Calculated properties

* In3Al2GaN6 (space group C2/m): DFT (PBE) (remark: doubtful) average ε∞ 8.407
* ordered Zr0.5Ti0.5O2 (space group Pnc2), neutral zirconium vacancy defect (Vac(Zr)), relative to the pure elements, supercell of 24 atoms: DFT (PBE) defect formation energy 15.96 eV
* ordered TiSi0.5Ge1.5 (space group C2), (100) slab, 4.3 Å thick: DFT (PBEsol) electronic density of states near the Fermi level (within about 0.2 eV) 0.754 states/eV per atom
* α-MoO3 (space group Pnma), sheet, 1 layer: DFT (PBEsol) valence band maximum below the vacuum level 8.12 eV; vs experimental value: MoO3 (Pnma): ionisation energy 9.5 eV
* rock-salt SnSe (space group Fm-3m), (001) surface, 6.0 Å film: r2SCAN meta-GGA valence band maximum below the vacuum level 4.40 eV; vs experimental value: SnSe (orthorhombic (GeS-type, Pnma)): ionisation energy 4.92 eV ((100) face, XPS secondary cut-off)
* lonsdaleite-type tin: revPBE+D3(BJ) calculated E_gap 0.00 eV; vs experimental value: Sn (α, Fd-3m): band gap 0.0 eV (0 K)
* ordered MoS0.5Te1.5 (space group P-3m1), phosphorus replacing sulfur (P(S)), P doping level: 16.7%: HSE06 hybrid DFT (remark: doubtful: the step to a band edge, which was taken from another method's bands, may not hold here) calculated highest occupied to lowest unoccupied eigenvalue gap 0.000 eV
* tantalum pentoxide (space group Cmmm), chlorine replacing oxygen (Cl(O)) (site 1 of 3), Cl doping level: 5%: r2SCAN meta-GGA cell length a 3.835 Å, b-axis length 13.06 Å, c 3.894 Å, mean distance between the dopant and its 2 nearest neighbours 2.450 Å, volume change per atom 0.247 %
* Ni3O4 (space group I41/amd): DFT (PBEsol) (remark: doubtful) electronic density of states near the Fermi level (within about 0.4 eV) 0.508 states/eV per atom, max. atomic spin moment ms 1.020 Bohr magnetons
* InBNAs (space group R3m), (11-20) slab, 5.2 Å thick: PET-MAD-S 1.6 (machine-learned potential) specific surface energy 0.88 J m⁻²
* Ni3In2Bi2 (space group C2/m): r2SCAN meta-GGA electronic density of states near the Fermi level (within about 0.2 eV) 0.474 states/eV per atom
* CSi3 (space group R3m), (11-20) surface, 10.2 Å film: DFT (PBEsol) work function Φ 4.75 eV
* AgAl (space group P-6m2), neutral aluminum antisite on the silver site (Al(Ag)), in the aluminum-rich limit, using a cell of 36 atoms: DFT-LDA defect formation energy 0.67 eV
* NbS2Br2 (space group P-1): SevenNet-l3i5+D3(BJ) (machine-learned potential) mean atomic volume 23.9 Å³ per atom
* Hf3N2 (space group R3m): DFT (PBE) cell length a 3.194 Å, c 23.86 Å, ρ 13.32 g/cm3, mean distance to the closest neighbouring atom 2.258 Å, shortest interatomic distance 2.241 Å
* hafnon (hafnium silicate), (110) slab, 9.4 Å thick: DFT (PBEsol) calculated smallest direct gap 4.304 eV
* MnP-type NiSi (space group Pnma), (001) surface, 8.4 Å film: r2SCAN meta-GGA electronic density of states near the Fermi level (within about 0.2 eV) 0.442 states/eV per atom
* Li3N (space group P6/mmm), (11-20) surface, 12.6 Å film: DFT (PBEsol) valence band maximum below the vacuum level 3.66 eV
* ZrPI (space group P3m1), atomically thin sheet, 2L: r2SCAN+rVV10 me* 0.59 mₑ
* Hf2ZrS5Te (space group P3m1), neutral hydrogen in an interstitial position (H(i)), relative to the pure elements, supercell of 36 atoms: DFT-LDA (remark: doubtful: it includes the strain energy of another functional's geometry) defect formation energy 0.23 eV
* CoNi2Si6 (space group P-3m1), (10-10) slab, 6.6 Å thick: DFT (PBE) (remark: doubtful) electronic density of states near the Fermi level (within about 0.2 eV) 0.529 states/eV per atom
* sulvanite-type copper vanadium selenide, neutral copper vacancy defect (Va(Cu)), 32-atom simulation cell: r2SCAN meta-GGA mean radial displacement of the defect's first coordination shell (positive outward) -0.070 Å, largest atomic shift in the host crystal 0.075 Å
* AgSbO3 (space group R-3c): AM05 enthalpy of formation -0.76 eV atom⁻¹
* C14 ZrOs2: r2SCAN meta-GGA electronic density of states near the Fermi level (within about 0.4 eV) 0.853 states/eV per atom